crystal; space group; case; expt.; functional; remark; static dielectric constant κ
indium orthovanadate-III; -; biaxially strained by +1.5% in the (100) plane; -; r2SCAN meta-GGA; -; 9
2H-YCuO₂; #194; uniaxial strain ε = -0.8% along [0001]; -; GGA-PBEsol; -; 11
ScCu₂YO₄; #164; -; -; GGA-PBEsol; -; 14
TlPF₄; #5; -; -; GGA-PBEsol; -; 18
NaBSiS₄; #82; -; -; GGA-PBEsol; -; 8
anatase titanium(IV) oxide; -; uniaxial strain ε = +1.5% along [100]; unstrained TiO2 (anatase, I41/amd): static permittivity = 31; PBEsol+U; -; 31
Sr₃SSe₂; #71; -; -; GGA-PBEsol; -; 12
ScS2; C2/m; on the lattice of LuS2; -; GGA-PBEsol; -; 16
MgAs₂; #98; -; -; GGA-PBEsol; doubtful; 16
MgCd₂HgS₄; #121; biaxially strained by +1% in the (001) plane; -; r2SCAN meta-GGA; -; 10
Li₂BrClF₈; #81; -; -; GGA-PBEsol; -; 5
rock-salt calcia; #225; -; static permittivity = 11.8 (283 K, dielectric measurement at 2 MHz); DFT-LDA; -; 15
BaCa₃Se₄; #123; at p = 6 GPa; -; GGA-PBEsol; -; 14
BeMg₃SeTeS₂; #8; uniaxial strain ε = -1.6% along [010]; -; r2SCAN meta-GGA; -; 7
KCuH₂; #12; uniaxial strain ε = +2% along [001]; -; GGA-PBEsol; -; 10
Cs₂PbZn₂S₄; #12; -; -; r2SCAN meta-GGA; -; 17